La3Mn3Al2C2 in P-4m2, at 12 GPa / PBEsol / lattice constant a: 4.313 Å / lattice constant c: 8.870 Å / density: 6.636 g/cm³ / mean distance to the nearest neighbour: 2.246 Å / shortest distance from Mn to its first shell of neighbours: 1.774 Å / longest distance from Mn to its first shell of neighbours: 2.166 Å
hcp Zn, under uniaxial strain of -1% in the [0001] direction / PBEsol / density of states within about 0.2 eV of the Fermi level: 0.178 states/eV per atom / mean Fermi velocity: 14.62 10⁵ m/s / energy relative to the unstrained cell: 0.834 meV/atom / uniaxial stress, positive in tension: -1.449 GPa
trigonal VWS2Se2 in P3m1, -2% isotropic strain within the (0001) plane / PBE+D3(BJ) / strain normal to the (0001) plane: 0.773 %
orthorhombic AlTa in Cmmm / r²SCAN / density of states within about 0.2 eV of the Fermi level: 0.406 states/eV per atom
monoclinic V2WNbO8 in P2/m, under uniaxial strain of -1.5% in the [100] direction / PBE / longest distance from O to its first shell of neighbours: 2.030 Å / mean transverse strain: 0.571 %
tetragonal CoLiCsF4 in P4/mmm, external pressure of 4.5 GPa / PBE / largest spin moment on one atom: 2.405 μB
GeSiO4 in P2/m / SevenNet-l3i5 (machine-learned potential) / energy relative to the Pmn21 order: -12.01 meV/atom
trigonal SnCSi2Te8 in P3m1 / PBE+D3(BJ) / density of states within about 0.4 eV of the Fermi level: 0.743 states/eV per atom
orthorhombic ZnCdMgO3 in Imm2 / MACE-MPA-0 (machine-learned potential) / shear modulus (Hill average): 31.25 GPa / Young's modulus (Hill average): 85.27 GPa / Poisson's ratio (Hill average): 0.364 / longitudinal speed of sound in a polycrystal: 5.388 km/s / transverse speed of sound in a polycrystal: 2.488 km/s / elastic Debye temperature: 348.6 K
tetragonal IrLaSi3 in I4mm / PBEsol / density of states within about 0.2 eV of the Fermi level: 0.323 states/eV per atom / Drude plasma energy (mean over directions): 3.954 eV / Drude plasma energy (in the basal plane): 4.002 eV / Drude plasma energy (along c): 3.858 eV / resistivity times mean free path, ρλ (mean over directions): 18.94 10⁻¹⁶ Ω m² / resistivity times mean free path, ρλ (in the basal plane): 18.86 10⁻¹⁶ Ω m²
monoclinic ordered Rb0.5K0.5H2N in Pm, uniaxial strain ∥ [100]: +1.5%, transverse dimensions constant / PBE+D3(BJ) / theoretical band gap: 2.32 eV
rhombohedral ordered In1.5Ga0.5S3 in R3, -3% isotropic strain within the (0001) plane / LDA (remark: doubtful: the gap is so narrow that the bands may be inverted) / hole mass (harmonic mean over directions): 0.551 m_e
hexagonal Ru3LaAs2 in P6/mmm, +0.8% isotropic strain within the (0001) plane / MACE-MPA-0 (machine-learned potential) / energy relative to the unstrained cell: 1.816 meV/atom / mean in-plane stress, positive in tension: 2.029 GPa
tetragonal CuFe in I41/amd / MACE-MPA-0 (machine-learned potential) / energy of formation: 0.16 eV/atom; vs experiment: CuFe (alloy, Fm-3m): formation enthalpy = 25.99 kJ/mol (DSC heat of decomposition into Fe and Cu)
monoclinic Ga3AlSc2N6 in Cm / MACE-MPA-0 (machine-learned potential) / volume: 10.8 Å³/atom
AgInTe2 in P3m1 / PBEsol / density: 5.974 g/cm³ / mean distance to the nearest neighbour: 2.739 Å / lattice constant a: 4.559 Å / lattice constant c: 7.380 Å / mean distance from the Te site to its 4 nearest neighbours: 2.797 Å; vs experiment: AgInTe2 (chalcopyrite, I-42d): density = 6.12 g/cm³ (X-ray)
hexagonal PbNbS2 in P63/mmc / PBE (remark: doubtful: it includes the strain energy of another functional's geometry) / energy of formation: -0.91 eV/atom
WMoO6 in P21/m, +1% biaxial strain in the (001) plane / rVV10 / theoretical band gap: 1.54 eV
rhombohedral NiPd in R-3m, +1.5% isotropic strain within the (0001) plane / CHGNet 0.3.0 (machine-learned potential) / volume: 13.6 Å³/atom
AlB2-type CrB2, external pressure of 16 GPa / RPBE / net moment: 0.42 μB/atom
tetragonal CdCaF4 in P4/mmm, -1.6% isotropic strain within the (100) plane / PBE / volume: 13.6 Å³/atom
antiperovskite GaMn3C, spin-paired calculation / WC / density of states within about 0.4 eV of the Fermi level: 1.528 states/eV per atom
Na3OI in Pm-3m, +2.4% biaxial strain in the (001) plane, other dimensions held / PBE / lowest optical phonon at the zone centre (negative if imaginary): 84.93 cm⁻¹ / mean electronic relative permittivity: 3.668 / long-wavelength refractive index (mean over directions): 1.915
rhombohedral AlTi3O6 in R3 / SevenNet-l3i5 (machine-learned potential) (remark: without LO-TO splitting) / top optical phonon: 605 cm-1
AlTaO4 in Cmmm / r2SCAN0 / theoretical band gap: 4.46 eV
rhombohedral GaInZn3O6 in R3m, external pressure of 6 GPa / WC / volume: 11.5 Å³/atom
MoS2, two-dimensional (2D) nanosheet, ε_biax = +0.5% in plane / LAK / theoretical smallest direct gap: 1.919 eV
trigonal Cd2AsCl in P3m1, -1.2% isotropic strain within the (0001) plane / PBE / strain normal to the (0001) plane: 1.315 %
hexagonal ZnGeN2 in P-6m2 / vdW-DF-cx / density of states within about 0.2 eV of the Fermi level: 0.365 states/eV per atom / mean Fermi velocity: 3.265 10⁵ m/s
monoclinic Y2Si2O7 in C2/m, constrained to the Sc2Si2O7 lattice / B3LYP / theoretical smallest direct gap: 7.363 eV
rhombohedral Pb7Pt4Sb in R3 / WC / volume: 25.7 Å³/atom
orthorhombic NbTa2PS10 in Pmm2, external pressure of 1.5 GPa / PBE (remark: doubtful: the cells may differ in a second way, such as a distortion that only some of them made, so their differences needn't come from the stated change) / density of states within about 0.4 eV of the Fermi level: 0.393 states/eV per atom